Computed values

crystal & space group & case & functional & remark & result & observed \\
\hline
NiWO4 & P2/c & - & HSE06 & not the ground state & calculated maximum bandgap in the neighbourhood of the Fermi energy 3.640 eV; calculated electronic gap between occupied and empty levels 3.640 eV; largest local magnetic moment (spin contribution) 1.757 Bohr magnetons & band gap = 2.97 eV (wolframite), ordered moment = 2.25 μB (single crystal, for Ni, single-crystal neutron diffraction) \\
Rb2Sb2SSe3 & #1 & As at the Se position (site 1 of 3), 1 out of 12 & r²SCAN+rVV10 & - & calculated maximum bandgap in the neighbourhood of the Fermi energy 1.074 eV; calculated electronic gap between occupied and empty levels 0.564 eV & - \\
In5AlPSb5 & P1 & neutral O interstitial, 36-atom cell & r²SCAN & - & calculated maximum bandgap in the neighbourhood of the Fermi energy 0.315 eV; calculated electronic gap between occupied and empty levels 0.315 eV & - \\
Ag2SiSeTe2 & #8 & Sn at the Si position, 1 out of 6 & DD-r²SCANH & - & calculated maximum bandgap in the neighbourhood of the Fermi energy 1.035 eV; calculated electronic gap between occupied and empty levels 1.035 eV & - \\
lithium aluminum diselenide & #122 & - & HSE06 & - & calculated maximum bandgap in the neighbourhood of the Fermi energy 3.996 eV; calculated electronic gap between occupied and empty levels 3.996 eV & LiAlSe2 (Pna21): band gap = 3.6 eV (powder, optical band gap) \\
SnPb5S5Se & #156 & Te at the Se position, 1 out of 4 & DD-r²SCANH & - & calculated maximum bandgap in the neighbourhood of the Fermi energy 0.738 eV; calculated electronic gap between occupied and empty levels 0.738 eV & - \\
lithium manganese dioxide & #70 & Ag at the Li position, 1 out of 8 & B3LYP & - & calculated maximum bandgap in the neighbourhood of the Fermi energy 2.667 eV; calculated electronic gap between occupied and empty levels 2.667 eV; net spin magnetic moment per cell 0.000 Bohr magnetons; largest local magnetic moment (spin contribution) 3.431 Bohr magnetons & - \\
In6P3As2Sb & Pm & - & HSE06 & - & calculated maximum bandgap in the neighbourhood of the Fermi energy 0.381 eV; calculated electronic gap between occupied and empty levels 0.381 eV & - \\
ZnCd7S6Se2 & #156 & neutral vacant Se site (next to 4 Cd), 48 atoms per supercell & DD-PBE0 & - & calculated maximum bandgap in the neighbourhood of the Fermi energy 2.327 eV; calculated electronic gap between occupied and empty levels 2.327 eV & - \\
MgCd3S3Se & Pm & neutral H interstitial, 32-atom cell & PBEsol & - & calculated maximum bandgap in the neighbourhood of the Fermi energy 1.168 eV; calculated electronic gap between occupied and empty levels 0.000 eV & - \\
argyrodite Li6PO5Br & - & neutral vacant Br site, 52 atoms per supercell & PBE0-1/3 & - & calculated maximum bandgap in the neighbourhood of the Fermi energy 4.694 eV; calculated electronic gap between occupied and empty levels 2.568 eV; net spin magnetic moment per cell 1 Bohr magnetons; largest local magnetic moment (spin contribution) 0.009 Bohr magnetons & - \\
Be2PN3 & #36 & - & PBEsol & - & calculated maximum bandgap in the neighbourhood of the Fermi energy 4.748 eV; calculated electronic gap between occupied and empty levels 4.748 eV & - \\